According to EAM (force field), tetragonal Pd2Pt2Co (I4/mmm, tetragonal) has a volume per atom of 14.0 Å^3/atom.

According to PBEsol, cubic ZnTi3 (Pm-3m, cubic) has a volume per atom of 15.5 Å^3/atom.

At the MACE-MPA-0 (machine-learned potential) level, NiAu (P4/nmm) shows a volume per atom of 14.6 Å^3/atom.

According to r²SCAN+SOC, Y6Cu4AgAu (I4/mmm) has a volume per atom of 21.6 Å^3/atom.

At the r2SCAN level, tetragonal Co5NbTi4 (P4/mmm, tetragonal) (remark: doubtful) shows a volume per atom of 13.6 Å^3/atom.

At the r2SCAN level, tetragonal ZnCo2Ge (P4/mmm, tetragonal) shows a volume per atom of 11.5 Å^3/atom.

According to PBEsol, orthorhombic ZrSnS3 (Pnma, orthorhombic) has a volume per atom of 23.0 Å^3/atom. Measurements on ZrSnS3 (Pnma) find a volume of 23.63 Å³/atom (295 K, diffraction).

According to PET-OMat-S (machine-learned potential), Mo12Sn3Pb (Fm-3) has a volume per atom of 16.8 Å^3/atom.